First-principles data

[PBEsol] VPt2Se6, 2D sheet: theoretical band gap = 0.00 eV
[rev-vdW-DF2] WMoS2Se2, 2D sheet, +3.2% uniaxial strain along the shortest lattice vector: theoretical band gap = 1.42 eV
[PBE0] 2H-PbI2, +3% (0001) biaxial strain, out-of-plane dimension fixed: theoretical band gap = 3.57 eV [experiment: unstrained PbI2 (hexagonal, P-3m1): band gap = 2.3 eV (300 K, direct)]
[PBE] Ta5CO4 [R-3m], under 3 GPa: theoretical band gap = 0.00 eV
[mBJ] Ba2Bi2O5 [P21/c], +1.2% (001) biaxial strain: theoretical band gap = 2.72 eV
[LDA] FeNiS4 [P2/m]: theoretical band gap = 0.00 eV
[HSE06@PBE] Li2AsPS6 [Cm], +3% (100) biaxial strain, out-of-plane dimension fixed: theoretical band gap = 2.59 eV
[PBE0@PBE] LaYAlGaO6 [R3], +1.5% (0001) biaxial strain: theoretical band gap = 6.55 eV
[PBEsol] NaSr2OsS6 [Fm-3m], at 3 GPa: theoretical band gap = 0.00 eV
[r²SCAN] SrPdGa3 [Cmcm], ε = +3% along [100], all other strain components zero: theoretical band gap = 0.00 eV
[WC] rocksalt CdO, under 6 GPa: theoretical band gap = 0.00 eV [experiment: CdO (Fm-3m) at ambient pressure: optical gap = 2.3 eV]
[SCAN] MoW2NbC4 [Pmm2]: theoretical band gap = 0.00 eV
[HSE06] Au2ZnSnTe4 [I-42m]: theoretical band gap = 0.00 eV
[r²SCAN] ε-FeSi [P213]: theoretical band gap = 0.24 eV [experiment: band gap = 0.07 eV (cubic B20, single crystal, infrared reflectivity)]
[TPSS] CaZrPb2Si2 [Imm2]: theoretical band gap = 0.00 eV
[PBE] Mn3Sn [I4/mmm], +2.4% (001) biaxial strain: theoretical band gap = 0.00 eV [experiment: unstrained Mn3Sn (P63/mmc): band gap = 0 eV (a metal, no gap)]